PET-MAD-S 1.6 (machine-learned potential) predicts that Si7Sn in Pmm2, No. 25 (at 2 GPa) has a volume of 21.2 Å³/atom.
PET-OMat-S (machine-learned potential) predicts that ruthenium monosilicide (RuSi) in F-43m, No. 216 has a volume of 18.8 Å³/atom.
GGA-PBEsol gives Ga5InN6 in Cm, No. 8 a volume of 12.0 Å³/atom.
MACE-MPA-0 (machine-learned potential) predicts that RhRu5 in P-6m2, No. 187 has a volume of 13.9 Å³/atom.
GGA-PBEsol predicts that Se4TeZn5 in I-4m2, No. 119 has a volume of 23.5 Å³/atom.
PET-OMAD-S (machine-learned potential) gives O5TiW in Amm2, No. 38 (-2.4% (001) biaxial strain) a volume of 12.6 Å³/atom.
PET-MAD-S 1.6 (machine-learned potential) gives GaIn5N6 in P3m1, No. 156 (+3% (11-20) biaxial strain) a volume of 15.4 Å³/atom.
DFT-LDA predicts that AlIn4P2Sb3 in R3m, No. 160 (+0.75% (0001) biaxial strain) has a volume of 29.3 Å³/atom.
GGA-PBE gives CdGa2GeO8Zn2 in Cm, No. 8 a volume of 11.7 Å³/atom.
MACE-MPA-0 (machine-learned potential) gives O3SSn2 in R-3m, No. 166 a volume of 17.1 Å³/atom.
MACE-MPA-0 (machine-learned potential) gives AlC2Ta in P4/mmm, No. 123 a volume of 10.7 Å³/atom.
PET-MAD-S 1.6 (machine-learned potential) gives Hf3NbO8 in P-4m2 (+0.8% biaxial strain in the (110) plane) a volume of 11.0 Å³/atom.
GGA-PBEsol predicts that Au3Ni3Sn2 in R-3m, No. 166 (+3% (10-10) biaxial strain) has a volume of 16.1 Å³/atom.
AM05 predicts that C2N2Nb3Ta in C2/m, No. 12 (+3% (100) biaxial strain) has a volume of 11.2 Å³/atom.
GGA-PBEsol gives AlGa2O6Sc in P4/mmm, No. 123 (at 6 GPa) a volume of 10.9 Å³/atom.
In experiments on ZrSi (Cmcm) at ambient pressure, the volume is 17.49 Å³/atom (diffraction). MS2 gives zirconium monosilicide (ZrSi) in F-43m, No. 216 (at 12 GPa) a volume of 24.3 Å³/atom.
Measurements on unstrained SnO2 (P42/mnm) find a volume of 11.91 Å³/atom (diffraction). GGA-PBEsol gives rutile tin dioxide in P4_2/mnm, No. 136 (-2% (110) biaxial strain) a volume of 11.7 Å³/atom.
As measured, GeZrO4 (I41/a) has a volume of 10.41 Å³/atom (diffraction). GGA-PBE predicts that GeZrO4 in P-4m2 has a volume of 11.0 Å³/atom.
rigid-ion Morse (force field) predicts that MgO2Zn in R3m, No. 160 (-4.5% (0001) biaxial strain) has a volume of 11.2 Å³/atom.
PET-OMat-S (machine-learned potential) gives C2HgSc in P4/nmm, No. 129 a volume of 16.5 Å³/atom.
GGA-PBEsol gives Br6Cs3Lu in Fm-3m, No. 225 (at 1.5 GPa) a volume of 40.4 Å³/atom.
MACE-MPA-0 (machine-learned potential) gives Ag3V in Pm-3m, No. 221 a volume of 17.7 Å³/atom.
GGA-PBEsol gives In5PNSb3 in R3m a volume of 28.6 Å³/atom.
Measurements on unstrained GaN (P63mc) find a volume of 11.52 Å³/atom (diffraction). PBEsol+D3(BJ) predicts that gallium nitride (GaN) (+2.4% (10-10) biaxial strain) has a volume of 11.7 Å³/atom.